First-principles data

[DFT-LDA] Mo₂Ag₂CuAl₃ in No. 99 (remark: doubtful: it includes the strain energy of another functional's geometry): formation energy = 0.1 eV/atom
[PET-OMAD-S (machine-learned potential)] AgAlTiS₄ in No. 5: lowest optical phonon at the zone centre (negative if imaginary) = 31.84 cm⁻¹
[mBEEF] Li₄IrAuIn₂ in No. 187: volume = 18 Å³/atom
[HSE06 hybrid DFT] MoIr₃Co₂ in No. 12: density of states within about 0.2 eV of the Fermi level = 0.483 states/eV per atom, spin polarisation near the Fermi level = -16.91 %, largest spin moment on one atom = 2.012 μB
[HSE06+D3] C₁₆H₁₁BrO in No. 14, under 3 GPa: longest distance from H to its first shell of neighbours = 1.094 Å, change in volume = -15.05 %
[HSE12s] SrY₂Te₄ in No. 10: calculated band gap = 1.3 eV
[MACE-MPA-0 (machine-learned potential)] Zr₃Ti₃GaBi₂ in No. 189: volume = 21 Å³/atom
[SevenNet-l3i5 (machine-learned potential)] B19 TiPd, -1.2% uniaxial deformation along [100]: volume = 16 Å³/atom; vs measured: unstrained TiPd (Pm-3m): volume = 16.08 Å³/atom (diffraction)
[HSE06 hybrid DFT] Na2AgCuTe2 in P-6m2: calculated smallest direct gap = 1.153 eV, hole mass (harmonic mean over directions) = 0.203 m_e
[MS-B86bl] ordered Ta₀.₅Nb₀.₅N in No. 164: calculated band gap = 0.0 eV
[r2SCAN meta-GGA] NiAgB2Cl8 in P-3m1: spin polarisation near the Fermi level = -100 %, largest spin moment on one atom = 0.945 μB
[DFT (PBEsol)] Fe2AgGa3 in P4/mmm, spins alternating (100) planes: calculated band gap = 0.0 eV
[r2SCAN meta-GGA] Ag₄Co in No. 72: density of states within about 0.2 eV of the Fermi level = 0.619 states/eV per atom, spin polarisation near the Fermi level = -54.56 %, largest spin moment on one atom = 1.915 μB
[r2SCAN+D3(BJ)] HfTiSnS6 in R-3, R-3 order with 100% unlike pairs: mean electron effective mass = 0.84 m_e
[vdW-DF3-opt2] C₁₆H₁₂O₂Se₉ in No. 2: hole mass (harmonic mean over directions) = 1.633 m_e
[DFT-LDA] hematite (ferric oxide): density of states within about 0.2 eV of the Fermi level = 1.304 states/eV per atom, spin polarisation near the Fermi level = -26.74 %, largest spin moment on one atom = 2.855 μB; vs measured: ordered moment = 5 μB (α, corundum, for Fe)